DFT results

| Formula | Symmetry | measured | Method | Result |
|---|---|---|---|---|
| Cd₂MgSe₃ | Imm2 | - | r²SCAN+rVV10 | theoretical minimum direct band gap 1.69 eV |
| CsPN2 | Cmce | - | HSE06 | theoretical minimum direct band gap 4.30 eV |
| magnesiochromite (magnesium chromite) | - | MgCr2O4 (Fd-3m): band gap 3.1 eV (nanostructure) | HSE06 | theoretical minimum direct band gap 4.76 eV |
| Ga₂SbP | P4̄m2 | - | HSE06 | theoretical minimum direct band gap 0.82 eV; ρ 4.97 g/cc; energy above the convex hull of competing phases 78 meV atom⁻¹ |
| NiAs-type beryllium selenide | - | BeSe (zincblende, F-43m): smallest direct gap 5.5 eV (direct gap at zone centre) | r²SCAN+rVV10 | theoretical minimum direct band gap 3.00 eV |
| MgIn2S4 | P4122 | MgIn2S4 (spinel, Fd-3m): density 4.132 g/cm³ (X-ray density) | HSEsol | theoretical minimum direct band gap 2.25 eV; ρ 4.20 g/cc; energy above the convex hull of competing phases -7 meV atom⁻¹ |
| In₂TeS₂ | I4₁md | - | HSE06 | theoretical minimum direct band gap 2.50 eV |
| Cr₃GaMg₂S₈ | R3̄m | - | HSE06 | theoretical minimum direct band gap 2.38 eV; bandgap calculated with spin–orbit coupling (SOC) 2.36 eV |